At the r2SCAN meta-GGA level, cotunnite-type CaCl2 in Pnma shows a mean atomic volume of 23.2 A^3/atom. Measurements on CaCl2 (Pnnm) find a volume of 28.09 Å³/atom (diffraction).